With DFT-PBE, we obtain for Ge2O8SnZr (Pmm2) (remark: doubtful: it includes the strain energy of another functional's geometry) an energy of formation of -1.7 eV per atom. Calculations on 2H-gallium(III) antimonide with CHGNet 0.3.0 (machine-learned potential) yield a shear modulus (Hill average) of 6.64 GPa, a Young's modulus (Hill average) of 18.38 GPa, an elastic constant C11 of 36.27 GPa, an elastic constant C12 of 15.78 GPa, an elastic constant C13 of 19.64 GPa and an elastic constant C33 of 66.40 GPa. Experimentally, GaSb (cubic, F-43m) has a Young's modulus of 76 GPa (298 K). Experimentally, GaSb (zincblende, F-43m) has a shear modulus of 35.4 GPa (isotropic polycrystal average). With DFT-r2SCAN, we obtain for Ti3V2Ge3 (P63/mcm) (-1.6% uniaxial strain along [0001]) a lattice constant a of 7.443 Å, a lattice constant c of 4.952 Å, a density of 6.479 g/cm³, a mean distance to the nearest neighbour of 2.546 Å, a shortest distance from V to its first shell of neighbours of 2.476 Å and a longest distance from V to its first shell of neighbours of 2.601 Å. Calculations on rock-salt aluminium nitride (biaxial ε∥ = -2%, (111) plane) with HSE06@PBE yield a calculated smallest direct gap of 7.563 eV. Experimentally, AlN (F-43m) has a smallest direct gap of 5.93 eV (film, spectroscopic ellipsometry). With DFT-r2SCAN, we obtain for Pb2Mn3O8 (R-3m) a net moment of 0.7 μB per atom. Calculations on In2SSe2 (P3m1) (at a pressure of 6 GPa) with PBE+D3(BJ) yield a lattice constant a of 3.817 Å, a lattice constant c of 8.648 Å, a density of 6.384 g/cm³, a mean distance to the nearest neighbour of 2.618 Å, a shortest distance from In to its first shell of neighbours of 2.513 Å and a longest distance from In to its first shell of neighbours of 2.853 Å. Calculations on Zr2Cu (I4/mcm) with DFT-PBEsol yield a density of states within about 0.2 eV of the Fermi level of 1.273 states/eV per atom. Calculations on TiW2NbC4 (Pmm2) (at 10 GPa) with DFT-PBEsol yield a volume of 10 Å³ per atom. With PET-MAD-S 1.6 (machine-learned potential), we obtain for Pb2Si3Ge5 (R3m) (remark: without LO-TO splitting) a top optical phonon of 393 cm⁻¹. Calculations on AsBi7Te4 (P3m1) with revPBE+D3(BJ) (remark: doubtful: it includes the strain energy of another functional's geometry) yield an energy of formation of -0.1 eV per atom. Calculations on C54 TiSi2 (Fddd) with DFT-PBEsol yield a volume of 14 Å³ per atom. In experiments on it, the volume is 14.14 Å³/atom (diffraction). With DFT-PBEsol, we obtain for Heusler NiRh2Sn a density of states within about 0.2 eV of the Fermi level of 1.255 states/eV per atom, a mean Fermi velocity of 1.871 10⁵ m/s, a spin polarisation near the Fermi level of -69.33 % and a largest spin moment on one atom of 0.604 μB. Calculations on cubic perovskite caesium cadmium fluoride (biaxial ε∥ = +2%, (111) plane) with DFT-PBE yield a lowest optical phonon at the zone centre (negative if imaginary) of 64.60 cm⁻¹, a mean electronic relative permittivity of 2.600, a long-wavelength refractive index (mean over directions) of 1.612 and a birefringence (extraordinary less ordinary index) of -0.003. With PET-MAD-S 1.6 (machine-learned potential), we obtain for Si2Sn (Fm-3m) a volume of 23 Å³ per atom. Calculations on La2Co2O3Se2 (I4/mmm) (no spin) with DFT-r2SCAN (remark: doubtful: it includes the strain energy of another functional's geometry) yield an energy relative to the ferromagnetic start of 629.3 meV per Co atom. Calculations on GeO8SiSn2 (C2) with DFT-PBEsol yield a volume of 16 Å³ per atom. Calculations on As2Ga3InP2 (Amm2) with DFT (LDA) yield a lattice constant a of 3.969 Å, a lattice constant b of 7.925 Å, a lattice constant c of 11.25 Å, a density of 5.026 g/cm³ and a mean distance to the nearest neighbour of 2.395 Å. Calculations on HgSeSnTe (Pm) with DFT-PBEsol yield an energy of formation of -0.2 eV per atom. Calculations on CN6SiW8 (Fmm2) (-3% uniaxial strain parallel to [100]) with WC yield a density of states within about 0.4 eV of the Fermi level of 0.419 states/eV per atom. Calculations on AlGa3P4 (Amm2) (at a pressure of 3 GPa) with rSCAN yield a hole mass (harmonic mean over directions) of 0.261 m_e. With revPBE, we obtain for GePd2 (P63/mmc) a volume of 16 Å³ per atom. Calculations on AlCu2InO4 (P-3m1) (biaxial ε∥ = +1.6%, (0001) plane) with RPBE (remark: doubtful) yield a hole mass (harmonic mean over directions) of 3.175 m_e. Calculations on LaO12Sb5 (R-3m) (biaxial ε∥ = -1.2%, (0001) plane) with DFT-PBEsol yield an energy relative to the unstrained cell of 3.221 meV/atom and a mean in-plane stress, positive in tension of -2.983 GPa. With DFT-PBE, we obtain for Ga2BAs3 (Imm2) (-2% biaxial strain in the (010) plane) an energy relative to the unstrained cell of 9.256 meV/atom and a mean in-plane stress, positive in tension of -3.667 GPa. With DFT-r2SCAN, we obtain for Si5Ge3Sn2 (R3m) (-1.2% uniaxial strain along [0001]) a volume of 23 Å³ per atom. With DFT (LDA), we obtain for a sheet of ClScTe (+1.2% in-plane uniaxial strain perpendicular to the shortest lattice vector) a lattice constant a of 4.290 Å, a lattice constant b of 6.003 Å, a mean distance to the nearest neighbour of 2.414 Å, a height between the outermost atoms of 5.666 Å, a shortest distance from Te to its first shell of neighbours of 2.775 Å and a longest distance from Te to its first shell of neighbours of 2.785 Å. With DFT-PBEsol, we obtain for W2MoN3 (R3) (+0.8% biaxial strain in the (0001) plane) a volume of 12 Å³ per atom. Calculations on CdMnTe2 (P-3m1) with DFT-PBE yield a net moment of 1.2 μB per atom. Calculations on Al2Cu (P-3m1) with DFT-PBEsol yield a density of states within about 0.2 eV of the Fermi level of 0.245 states/eV per atom. Calculations on a sheet of Pb3GeSSe2Te (+1.5% uniaxial strain along a shortest lattice vector) with DFT-PBE (remark: doubtful) yield an electron affinity of 3.6 eV. Calculations on C2GeSn2 (R3m) with rev-vdW-DF2 yield a lowest optical phonon at the zone centre (negative if imaginary) of 28.80 cm⁻¹. With PBE+U, we obtain for Co2Cs3F9Ni (Cm) a net moment of 0.1 μB per atom.